Zn5S3Se2 in R3m, rhombohedral, 2 GPa by DFT (PBE) -> hole effective mass (harmonic mean over directions) 0.348 mₑ
SrTiGa4 in P6/mmm by DFT (PBEsol) -> volume 20 A^3/atom
Mo2SSe3 in P-3m1, trigonal, -0.75% isotropic strain within the (0001) plane by PBE+D3(BJ) -> electron effective mass m* 0.55 mₑ
Ag4CuNiSn2 in Pm by DFT (PBE) -> distance from nickel to the closest atom in its first coordination shell 2.697 angstrom, longest Ni–neighbour distance in the first coordination sphere 3.226 angstrom
ZrMo2Nb2N5 in Imm2 by PET-OMat-S (machine-learned potential) -> formation energy -0.8 eV atom⁻¹
Ba2SrV6O18 in C222 by DFT (r2SCAN) -> net magnetization 0.0 μB per atom
tetragonal GeO2, -1% isotropic strain within the (001) plane by DFT (PBE) -> strain along the (001) plane normal 0.633 %
K4NaCl5 in R-3m, rhombohedral, +2.4% isotropic strain within the (0001) plane by MACE-MPA-0 (machine-learned potential) -> volume 31 A^3/atom
SnWO5 in Cc, monoclinic, -3% uniaxial deformation along [010] by DFT (PBEsol) (remark: doubtful) -> hole effective mass (harmonic mean over directions) 5.159 mₑ
MgZnSe2 in P3m1, trigonal by TASK -> calculated E_gap 3.4 eV
Si8CGe7 in C2, monoclinic, -0.75% isotropic strain within the (001) plane by HSE06@PBE -> calculated min. direct gap 0.913 eV
Zr2S3Te in P3m1, trigonal, in the Mo2S3Te lattice by rev-vdW-DF2 -> density of states within about 0.2 eV of the Fermi energy 0.814 states/eV per atom
Li2PdI6 in I4/mmm, tetragonal by DFT (PBEsol) -> formation energy -0.6 eV atom⁻¹
rock-salt CaSe in Fm-3m, +1.12% shear strain between [001] and [110] by DFT (r2SCAN) -> calculated min. direct gap 3.446 eV [observed: unstrained CaSe (Fm-3m): smallest direct gap = 4.9 eV]
wurtzite HgTe in P63mc, hexagonal by PET-OMAD-S (machine-learned potential) -> Hill shear modulus 10.02 GPa, Young's modulus E in the Hill approximation 27.62 GPa, C11 51.76 GPa, C12 35.83 GPa, C13 25.34 GPa, C33 63.81 GPa [observed: HgTe (F-43m): shear modulus = 14.7 GPa, Young's modulus = 39.4 GPa (290 K, Hill average from single-crystal stiffnesses)]
TaAl in P-6m2, hexagonal by DFT (PBEsol) -> formation energy -0.2 eV atom⁻¹ [observed: TaAl (phase not stated): formation enthalpy = -19.2 kcal/mol (298 K)]